Calculated properties

crystal & space group & system & observed & functional & remark & cell volume per atom [Å³ per atom] \\
\hline
WMo2VS8 & P3m1, No. 156 & +1% uniaxial strain along [11-20] & - & PBE+D3(BJ) & - & 17.2 \\
RuCu2Al3 & Fmm2, No. 42 & - & - & r2SCAN & - & 13.6 \\
SrRuO3 & C2/m, No. 12 & - & SrRuO3 (Pnma): volume 12.08 Å³/atom (diffraction) & SevenNet-l3i5 (machine-learned potential) & - & 13.4 \\
W2TeO9 & P-3m1 & - & - & PBEsol & - & 13.7 \\
GeSSe & Cc, No. 9 & - & - & SevenNet-0 (machine-learned potential) & doubtful: it relaxed to a cell whose proportions differ from the given one's by over 8% & 27.4 \\
4H-SiC & - & +3% biaxial strain in the (0001) plane & unstrained SiC (R3m): volume 10.33 Å³/atom (diffraction) & Tersoff (force field) & - & 10.9 \\
Mg5S3SeTe & Imm2, No. 44 & at 8 GPa & - & PBE & - & 21.0 \\
Rb2SeCl3I3 & R3m & at 6 GPa & - & PBEsol & - & 27.5 \\
thortveitite-type In2Ge2O7 & C2/m & -1.6% uniaxial strain along [100] & unstrained In2Ge2O7 (C2/m): volume 12.54 Å³/atom (diffraction) & PBE & - & 13.4 \\
spinel CoRh2O4 & - & -2% biaxial strain in the (001) plane & - & PBEsol & - & 10.5 \\
GdLuO3 & P3m1, No. 156 & - & - & MACE-MPA-0 (machine-learned potential) & - & 13.5 \\
δ1-MoN & - & - & MoN (P63mc): volume 10.01 Å³/atom (diffraction) & PET-OMAD-S (machine-learned potential) & - & 9.9 \\
Sc2YN3 & P-3m1, No. 164 & - & - & PBE & - & 12.6 \\
InGaP2 & P3m1 & +0.8% biaxial strain in the (0001) plane & - & PBE+D3 & - & 23.6 \\
LiF2H & R-3m, No. 166 & +2% biaxial strain in the (0001) plane & - & PBE & - & 9.1 \\
α-quartz SiO2 & P3121 & - & volume 12.56 Å³/atom (diffraction) & LDA & - & 12.3 \\
CdSeO4 & F-43m, No. 216 & at 1.5 GPa & - & PBEsol & - & 26.5 \\
AuGaNI & R3m, No. 160 & - & - & PBEsol & - & 20.6 \\
ZnS & P63mc, No. 186 & started as P63mc (form 1) & ZnS (16-layer polytype, P63mc): volume 19.78 Å³/atom (diffraction) & PBEsol & - & 19.2 \\
Au2CuIn3Sn6 & P3m1, No. 156 & +1.6% biaxial strain in the (0001) plane & - & PBEsol & - & 24.9 \\
In2Al3P3As2 & R3m, No. 160 & +2.4% biaxial strain in the (0001) plane & - & PET-OMAD-S (machine-learned potential) & - & 24.2 \\
InAs & - & -0.8% biaxial strain in the (001) plane & unstrained InAs (F-43m): volume 27.79 Å³/atom (diffraction) & PBE & - & 29.4 \\
BaPbSn2O6 & Pmm2, No. 25 & at 4 GPa & - & CHGNet 0.3.0 (machine-learned potential) & - & 14.1 \\
Co4GeSi3 & R3 & -1.5% biaxial strain in the (0001) plane & - & PBEsol & - & 10.7 \\
AlB3N4 & Imm2, No. 44 & - & - & PBE+D3(BJ) & - & 9.9 \\
Nb6CP5 & P2/m, No. 10 & - & - & PBEsol & - & 15.1 \\
LuSmIn2 & Fm-3m, No. 225 & - & - & MACE-MPA-0 (machine-learned potential) & not the ground state & 26.8 \\
ScInGa2O6 & R3, No. 146 & +1.5% biaxial strain in the (0001) plane & - & PET-MAD-S 1.6 (machine-learned potential) & - & 11.0 \\
In2Ga2PAs3 & R3m, No. 160 & - & - & MACE-MPA-0 (machine-learned potential) & - & 25.9 \\
CaMnSi & P4/nmm, No. 129 & -0.75% uniaxial strain along [001] & unstrained CaMnSi (P4/nmm): volume 20.81 Å³/atom (diffraction) & MACE-MPA-0 (machine-learned potential) & doubtful: it relaxed to a cell whose proportions differ from the given one's by over 8% & 20.7 \\
GeSi11 & Pmm2, No. 25 & +3% uniaxial strain along [010] & - & optB88-vdW & - & 21.0 \\
MgY4ScFe2 & R-3m, No. 166 & - & - & PBE & - & 23.7 \\